We ran PBEsol on NaLiTeSe (space group P3m1) (superlattice with 4/4 periodicity) and found that its density is 3.942 g/cm³, its mean distance to the nearest neighbour is 2.807 Å, its lattice constant a is 4.591 Å, its lattice constant c is 21.83 Å, its mean distance from Te to its 7 nearest neighbours is 2.994 Å and its mean distance from Se to its 7 nearest neighbours is 2.879 Å.
When CdMgZn₂Se₂S₂ (space group P3m1) (superlattice with 2/2 periodicity) is calculated with revPBE, the formation energy is -0.8 eV per atom.
When hcp Ni (space group P63/mmc) is calculated with r2SCAN, the density of states within about 0.4 eV of the Fermi level is 1.562 states/eV per atom, the spin polarisation near the Fermi level is -82.25 % and the largest spin moment on one atom is 0.788 μB. In the lab, Ni (Fm-3m) shows an ordered moment of 0.6 μB (for Ni, reduced to saturation at 0 K).
When SrCaN (space group P2/m) (1 + 1 superlattice) is calculated with PBEsol, the formation energy is -0.7 eV per atom.
When MgZnCd2Te4 (space group P-4m2) (1 + 1 superlattice) is calculated with LDA, the hole mass (harmonic mean over directions) is 0.201 m_e.
We ran MACE-MPA-0 (machine-learned potential) on TaNbCN (space group Pmm2) (superlattice with 1/1 periodicity) and found that its volume is 11 Å³ per atom.
When CdMgTe2 (space group I-42d) is calculated with HSE06@PBE, the theoretical band gap is 2.3 eV.
When InAlPSb (space group P3m1) is calculated with PBE, the formation energy is -0.2 eV per atom.